First-principles data

Experiment gives NaCrSe2 (R-3m) an ordered moment of 2.36 μB (for Cr, powder neutron diffraction) and a saturation moment per atom of 0.75 μB (single crystal, in a saturating field, 2 K, SQUID magnetometry).
Q: What does r2SCAN give for NaCrSe2 [Fd-3m]?
A: The largest atomic magnetic moment is 3.02 Bohr magnetons, the magnetization is 0.43 T and the energy gain of the FM state over the most stable alternative spin configuration is 26 meV per magnetic atom.

Task: estimate the r2SCAN result for orthorhombic U2TiO6 [#68].
Answer: ρ 8.99 g/cm³ and cohesive energy 7.16 eV atom⁻¹

Q: What does r2SCAN give for cubic Cs2TlCuF6 [#225]?
A: The ρ is 5.85 g/cm³ and the energy relative to competing phases is 26 meV atom⁻¹.

Q: What does PBE give for cubic Tl3TaTe4 [#217]?
A: The net spin moment is 0.00 μB/atom.

Q: What does r2SCAN give for TiFeCoGe [R-3m]?
A: The ρ is 8.00 g/cm³, the energy relative to competing phases is 74 meV atom⁻¹, the cohesive energy is 4.87 eV atom⁻¹ and the total density of states (TDOS) at EF is 0.29 per eV per atom.

Q: What does r2SCAN give for monoclinic NaBiHf2O6 [#12]?
A: The heat of formation is -2.87 eV atom⁻¹.

Q: What does r2SCAN give for monoclinic iron tetrafluoride [#14]?
A: The calculated smallest direct gap is 1.84 eV.

Task: estimate the r²SCAN+U result for hexagonal thallium cobalt trichloride [#194].
Answer: energy difference ΔE = E(AFM) − E(FM) with both states in the same structure -10.1 meV per magnetic atom, change in ferromagnetic stabilization energy per 1% increase in volume 0.78 meV per magnetic atom, ferromagnetic moment size normalised to that in the antiparallel configuration 1.00 and excess volume ΔV/V of the FM configuration over the antiparallel configuration 0.41 %